Computed values

## ErTiSi in P4/nmm, no. 129, +2.4% (110) biaxial strain, out-of-plane dimension fixed
HSEsol results
magnetization M: 1.40 μB/atom

## Fe9Ge in C2/m, no. 12, magnetic ordering: ferromagnetic
BEEF-vdW results
magnetization M: 2.03 μB/atom

## NaCrHfTe4 in Cm, no. 8, alternating spin-up and spin-down (110) planes
PBEsol results
magnetization M: 0.00 μB/atom

## EuPtGe3 in I4mm, no. 107, cell parameters taken from EuCoGe3
rSCAN results
magnetization M: 1.36 μB/atom
observed: unstrained EuPtGe3 (BaNiSn3-type tetragonal, I4mm): saturation moment per atom = 1.3 μB (single crystal, in a saturating field, 1.85 K, magnetisation)

## RhFeBi2O8 in Cmmm
r2SCAN results
magnetization M: 0.42 μB/atom

## Fe2ClI5 in Amm2, no. 38
LDA results
magnetization M: 0.97 μB/atom

## Fe in Fm-3m, no. 225, uniaxially strained by +0.5% along [111]
PBEsol+SOC results
remark: doubtful
magnetization M: 0.43 μB/atom
observed: unstrained Fe (bcc ferrite (α)): saturation moment per atom = 2.22 μB

## Pu4SeS3 in Pm-3m, no. 221, under biaxial strain of +1.6% in the (001) plane
r2SCAN results
magnetization M: 2.86 μB/atom